Crystal & Symmetry & System & observed & Functional & Remark & Result \\
\hline
InVO$_{2}$ & R$\bar{3}$m & - & - & HSE03 & - & density of states within about 0.2 eV of the Fermi level 0.043 states/eV per atom; spin polarisation near the Fermi level -21.17 %; largest spin moment on one atom 1.669 μB \\
CdGa$_{2}$Se$_{4}$ (cadmium selenogallate) & P$\bar{4}$2m & fixed ZnGa$_{2}$Se$_{4}$ cell & unstrained CdGa2Se4 (I-4): highest zone-centre phonon = 257 cm⁻¹ (single crystal, room-temperature Raman) & r²SCAN & without LO-TO splitting & top optical phonon 276 cm⁻¹ \\
ScAgOSe & P4/nmm & - & - & HSE & - & energy of formation -1.9 eV per atom \\
AgInSb & Ima2 & - & - & PET-OMAD-S (machine-learned potential) & - & shear modulus (Hill average) 15.26 GPa; Young's modulus (Hill average) 42.60 GPa; Poisson's ratio (Hill average) 0.396; longitudinal speed of sound in a polycrystal 3.232 km/s; transverse speed of sound in a polycrystal 1.343 km/s; elastic Debye temperature 160.2 K \\
Hf$_{3}$NbCN$_{3}$ & Pmm2 & - & - & r²SCAN & doubtful: the k-mesh, or the interpolation on it, may be too coarse & density of states within about 0.2 eV of the Fermi level 0.285 states/eV per atom \\
chalcopyrite magnesium germanium diphosphide & - & ε$_{biax}$ = +1% in the (100) plane & unstrained MgGeP2 (sphalerite, F-43m): band gap = 2.0 eV & HISS+SOC & - & theoretical smallest direct gap 2.419 eV; energy relative to the unstrained cell 1.541 meV/atom; mean in-plane stress, positive in tension 1.125 GPa \\
Cu2HgSnTe4 & I-42m & - & - & HISS & - & volume 30 Å³ per atom \\
SrYIr$_{4}$ & F$\bar{4}$3m & - & - & GGA-PBEsol & - & lowest optical phonon at the zone centre (negative if imaginary) 70.81 cm⁻¹ \\
antiperovskite La3InO & Pm-3m & - & - & HSE & - & volume 26 Å³ per atom \\
BaPdSi$_{3}$ & I4mm & - & - & r²SCAN & - & resistivity times mean free path, ρλ (along c) 23.83 10⁻¹⁶ Ω m² \\
LuMoO$_{4}$Cl & P$\bar{1}$ & - & - & B3LYP & - & volume 17 Å³ per atom \\
LiMnSb & P4/nmm & - & - & r²SCAN & not the ground state; doubtful & energy of formation -0.4 eV per atom \\
Ta2WNbC2 & Pm & - & - & PET-OMat-S (machine-learned potential) & - & bulk modulus 247 GPa \\
Sc$_{3}$GaO & Pm$\bar{3}$m & - & - & HISS & - & theoretical band gap 0.0 eV \\
Sr$_{2}$Sc$_{2}$O$_{5}$ & C2/m & - & - & r2SCAN+D3(BJ) & doubtful: it includes the strain energy of another functional's geometry & energy of formation -3.5 eV per atom \\
Ag$_{2}$Ga$_{2}$GeO$_{6}$ & C2/m & - & - & HSE & - & mean distance from Ga to its 6 nearest neighbours 1.994 Å \\